1. trigonal Al2NP (P3m1, no. 156), at a pressure of 20 GPa: PBE+D3(BJ) V/N 13.0 Å3/atom
2. rhombohedral CrF3 (chromium trifluoride) (R-3c, no. 167), +3.6% (0001) biaxial strain: PBEsol+U V/N 12.0 Å3/atom
3. FePtNi6 (P4/mmm): PBE (remark: doubtful: it includes the strain energy of another functional's geometry) E_f -0.06 eV per atom
4. tetragonal ordered AlP0.5As0.25Sb0.25 (P-42m, no. 111), [110] axis strained uniaxially by -3.6%: LDA strain energy per atom 10.67 meV/atom, axial stress under uniaxial loading (tensile positive) -4.232 GPa
5. cubic ScI2 (scandium(II) iodide) (Fm-3m, no. 225): rev-vdW-DF2 V/N 33.0 Å3/atom
6. rhombohedral ordered ZnSe0.5Te0.5 (R3m, no. 160), +1.5% (0001) biaxial strain: PET-OMat-S (machine-learned potential) strain energy per atom 3.686 meV/atom, average of the two in-plane principal stresses (tension taken as positive) 1.429 GPa
7. CdMnTe2 (C2/m): MACE-MPA-0 (machine-learned potential) arithmetic mean of the Voigt and Reuss shear moduli 18.64 GPa, aggregate Young's modulus Y (VRH) 49.36 GPa, frequency of the highest optical mode at Γ in the computed cell 159.8 cm-1, isotropic Poisson ratio (VRH) 0.324, longitudinal sound speed in the polycrystalline material 3.305 km/s, transverse sound velocity vt of the polycrystalline aggregate 1.686 km/s
8. W3MoSe8 (Imm2), -2.25% biaxial strain in the (010) plane: PBE (remark: doubtful) CBM effective mass 0.41 m_e
9. wurtzite carborundum, +3% (0001) biaxial strain: PBE static εr 10.9; vs measured: unstrained SiC (phase not stated): static permittivity 10.03
10. α-trisilicon tetranitride, under +5.4% shear between [0001] and [1-100]: PBE0@PBE calculated Eg 6.65 eV; vs measured: unstrained Si3N4 (P31c): optical gap 5.6 eV (powder, diffuse reflectance edge)
11. Li8O3S (P-42m): PBEsol lowest zone-centre optic mode frequency (negative when imaginary) -168.0 cm-1
12. Ge2BiSbTe5 (Cm), +1.6% biaxial strain in the (001) plane, other dimensions held: PBEsol mean distance to the closest neighbouring atom 2.849 Å, shortest bond length from Te to its first coordination sphere 2.727 Å, maximum distance from Te to its first-shell neighbors 3.273 Å
13. trigonal Cd2ZnSeTe2 (P3m1, no. 156), +1.5% (0001) biaxial strain: PBEsol (remark: without LO-TO splitting) highest phonon wavenumber at q = 0 (without LO–TO splitting) 188 cm-1
14. stishovite (SiO2) (P42/mnm): r2SCAN+rVV10 (remark: doubtful: it includes the strain energy of another functional's geometry) E_f -3.00 eV per atom; vs measured: formation enthalpy -874.4 kJ/mol (stishovite, 298 K)
15. trigonal tin silicide (SnSi5) (P3m1, no. 156), +1.2% (0001) biaxial strain: PET-OMAD-S (machine-learned potential) strain energy per atom 3.141 meV/atom, average of the two in-plane principal stresses (tension taken as positive) 1.843 GPa
16. rhombohedral magnesium zinc oxide (Mg3Zn4O7) (R3m, no. 160), R3m-ordered, unlike-pair fraction 29%: MACE-MPA-0 (machine-learned potential) V/N 12.3 Å3/atom
17. HgTe (Pm-3m): WC near-Fermi-level density of states (DOS, window half-width ≈ 0.2 eV) 0.787 states/eV per atom, mean magnitude of the group velocity on the Fermi surface 7.481 10⁵ m/s
18. tetragonal magnesium lanthanum aluminum oxide (MgLaAlO4) (I4mm, no. 107): r2SCAN CBM effective mass 0.38 m_e
19. Tb4NiSb (P4/mcc): PBE lattice parameter a 7.168 Å, c-axis lattice parameter 6.289 Å
20. Ba2TiTaO6 (P4/mmm): PBE (remark: without LO-TO splitting) highest phonon wavenumber at q = 0 (without LO–TO splitting) 633 cm-1
21. Li3N (P6/mmm), +1% biaxial strain in the (0001) plane: PBEsol (remark: doubtful) lowest zone-centre optic mode frequency (negative when imaginary) -78.95 cm-1
22. Y2Sc2AlN5 (Cm): LAK CBM effective mass 0.34 m_e
23. cubic AlSbO3 (Pm-3m, no. 221): PBE density 6.175 g/cm^3, mean distance to the closest neighbouring atom 2.033 Å, lattice parameter a 3.754 Å, mean bond length between the Sb site and its 12 nearest neighbours 2.655 Å
24. tetragonal barium zirconium tin oxide (Ba2ZrSnO6) (P4/mmm, no. 123), P4/mmm-ordered, unlike-pair fraction 67%: rigid-ion Morse (force field) V/N 14.4 Å3/atom